First-principles data

HSE06+D3 predicts that AgCu2PSe4 in I-4 has a net magnetic moment μ of 0.0 μB/atom.
r²SCAN's harmonic phonons, and in part a learned potential's expansion of a structure that it relaxed and DFT didn't gives GaSi3C3N in R3m a band-gap ZPR with r2SCAN phonons of -226 meV, a band-gap shift ΔE_g at 300 K from the static-lattice value, using r2SCAN phonons of -259 meV and a band gap temperature coefficient near 300 K (r2SCAN phonons) of -0.227 meV/K.
DFT (r2SCAN) gives the (100) surface of Sc6Ta2C7 in P4332 a surface energy σ of 1.4 J/m2.
hybrid DFT (HSE06) predicts that Mg3ZnO4 in Pmma has a calculated band gap of 4.4 eV.
DFT (r2SCAN) gives BaThAs2 in P63/mmc a volume of 32 Å³/atom.
the study of a defect (r²SCAN+rVV10, against HSE06's band edges) predicts that a H_i center in Si3SbBr in P3m1 has a ΔH_f of the defect at E_F = E_VBM + E_g/2 in its most favorable growth limit of 1.61 eV.
DFT (r2SCAN) gives LiZr3Pd2N in Fd-3m a shear modulus μ of 61 GPa and an E-modulus of 161 GPa.
In experiments on CoP (Pnma), the density is 6.402 g/cm³ (x-ray). DFT (r2SCAN) predicts that MnP-type cobalt monophosphide has a mass per unit volume of 6.60 g/cc, a formation energy with respect to competing phases of -18 meV atom⁻¹, an atomisation energy per atom of 4.56 eV atom⁻¹ and a N(E_F) of 0.31 per eV per atom.
r²SCAN+rVV10 predicts that DyY3S6 in P21/m has a shear modulus μ of 47 GPa and an E-modulus of 120 GPa.
DFT (r2SCAN) gives Hf9Si8N16 in C2/m a net magnetic moment μ of 0.0 μB/atom.
DFT (r2SCAN) gives the (211) surface of CsCl-type ScCo a vacuum work function of 3.4 eV.
DFT (r2SCAN) gives the (112) surface of ScNiAl in Pnma (no spin) a surface energy σ of 1.7 J/m2.
When GaSe (P-6m2) is measured, the hole mass is 1.1 m_e (epsilon (AB stacking), in the basal plane, 85 K, ARPES). DFT (r2SCAN) gives 2H ε-gallium monoselenide a splitting between the lowest and next conduction bands at the conduction band minimum of 0.94 eV, a minimum VB1–VB2 splitting over states near the VBM of 1.09 eV, a minimum eigenvalue of the hole effective-mass tensor of 0.14 m_0, a m_h* along the heaviest direction of 1.38 m_0, a depth of the highest opposite-spin valence state below the valence band maximum of 0.00 eV and a VB1–VB2 splitting at the VBM of 1.28 eV.
DFT (r2SCAN) predicts that the (021) surface of Fr3WAsSe3 in Pnma has a surface energy σ of 0.2 J/m2.
DFT (r2SCAN) gives the (001) surface of ScTaC in Imma a surface energy σ of 2.0 J/m2.
DFT (r2SCAN) gives TiV3Pt8 in Amm2 a bulk modulus K of 235 GPa.
DFT (r2SCAN) predicts that the (100) surface of LiAgRe2O8 in I-4 (remark: perhaps lowered by a distortion) has a surface energy σ of 0.2 J/m2.
DFT-PBEsol predicts that Zn3Ge5Re4O6N10 in R3m has a mass per unit volume of 8.74 g/cc and a formation energy with respect to competing phases of -12 meV atom⁻¹.
DFT (r2SCAN) predicts that the (001) surface of Ti2MnAl in Pmma (no spin) has a surface energy σ of 1.9 J/m2.
hybrid DFT (HSE06) gives Mg31SnO32 in Pm-3m a calculated band gap of 3.1 eV.
DD-r²SCANH with spin-orbit coupling gives AgCu2PS4 in Pmn21 a calculated band gap of 2.5 eV.
QSGW with the vertex gives dilithium acetylide in Immm an E_g (QSGW with vertex corrections) of 6.32 eV and a lowest direct QP bandgap (QSGW incl. vertex correction) of 6.45 eV.
DFT (r2SCAN) gives Ta2W2As in P4mm a volume of 17 Å³/atom.
Experimentally, Tl2TeO3 (Pban) has a volume of 20.17 Å³/atom (298 K, diffraction). DFT (r2SCAN) gives β-thallium(I) tellurite a volume of 21 Å³/atom.
HSEsol gives MgSn3O7 in Cc a volume of 11 Å³/atom.
Experimentally, CuSCN (phase not stated) has a density of 2843 kg/m³, or 2.843 g/cm³ (298 K). DFT (r2SCAN) predicts that hexagonal β-cuprous thiocyanate has a mass per unit volume of 2.98 g/cc, a formation energy with respect to competing phases of 286 meV atom⁻¹ and an atomisation energy per atom of 4.68 eV atom⁻¹.
DFT (r2SCAN) gives Mg4NiRh6As6 in P42/mmc a bulk modulus K of 146 GPa.
DFT (r2SCAN) predicts that Y2Cu8InSn in P-4m2 has a net magnetic moment μ of 0.0 μB/atom.
DFT (r2SCAN) predicts that AgAu2 in Immm has a volume of 17 Å³/atom.
DFT (r2SCAN) predicts that Sr5Y2Pd17 in Cmm2 has a bulk modulus K of 96 GPa.
HSE06, as a correction to r²SCAN+rVV10 gives the (100) surface of CsLiWS4 in I-4 (against: water) a HSE06 ionization potential of 6.74 eV and an E_vac − E_C (HSE06) of 3.94 eV.
the study of a defect (r²SCAN+rVV10, along one configuration coordinate) predicts that P on S's site in GeS2 in I-4 has an acceptor emission bandwidth at RT of 0.39 eV and a Huang-Rhys factor of the defect of 12.5.